Formula; Symmetry; System; Method; Average volume per atom [Å³ per atom]; experiment
YCd₂Ge₂ (yttrium cadmium germanide); P3̄m1; -; PBE; 24; -
In₂GeSiO₇; C2/m; ordering with C2/m symmetry, 100% of pairs unlike; MACE-MPA-0 (machine-learned potential); 13; -
intermetallic CuAl₄; C2/m; at 10 GPa; CHGNet 0.3.0 (machine-learned potential); 14; -
ordered Mg₀.₇₅Zn₀.₂₅Se; P4/mmm; -; PBE+D3; 20; -
InSbSe₂Te; R3m; (0001) biaxial strain, ε = +2%; PBE+D3(BJ); 28; -
SnPtS₄ (tin platinum sulfide); P3̄m1; (0001) biaxial strain, ε = -1%; r2SCAN+rVV10; 21; -
alpha-AlNaO₂; -; (0001) biaxial strain, ε = -2.4%; PET-OMat-S (machine-learned potential); 9; -
zinc-blende GaSb; F-43m; +1% uniaxial strain along [110]; LDA; 28; -
ZnSO₄; Pnma; -; PBE; 12; volume = 11.48 Å³/atom (diffraction)
Sc2Sn2O7; Fd-3m; at 12 GPa; PBEsol; 11; -
Cu2O; Pn-3m; -; PBEsol; 13; volume = 12.96 Å³/atom (diffraction)
In5Ga3N8; P-4; -0.5% biaxial strain in the (001) plane; PET-OMAD-S (machine-learned potential); 14; -
InLiO (indium lithium oxide); P4/mmm; -; PBE; 14; -
HfPtSi (hafnium platinum silicide); Pnma; (001) biaxial strain, ε = +2%; PET-OMAD-S (machine-learned potential); 16; unstrained HfPtSi (Pnma): volume = 15.91 Å³/atom (diffraction)
SnGeTe2; R-3m; -; LDA; 28; -
intermetallic TiTa; P3m1; -; EAM (force field); 18; -
LiOsPb₂O₆ (lithium osmium lead oxide); Fm3̄m; -; PBEsol; 12; -
quartz-type GeO₂; -; -; PBEsol; 14; volume = 13.54 Å³/atom (298 K, diffraction)
ScInAlN3; Imm2; -1% uniaxial strain along [001]; PBE; 11; -
diamond cubic Sn; -; -; r2SCAN; 35; volume = 34.19 Å³/atom (diffraction)
t-HfO₂; -; -; PBE; 11; HfO2 (P21/c): volume = 11.53 Å³/atom (diffraction)
Cu₃TaSe₄ (copper tantalum selenide); P4̄3m; -; PET-OMAD-S (machine-learned potential); 22; -
anatase TiO₂; I4₁/amd; (100) biaxial strain, ε = -0.8%; r2SCAN; 11; unstrained TiO2 (I41/amd): volume = 11.37 Å³/atom (298 K, diffraction)
intermetallic FeCoNi₂; Pmm2; -; MEAM (force field); 11; -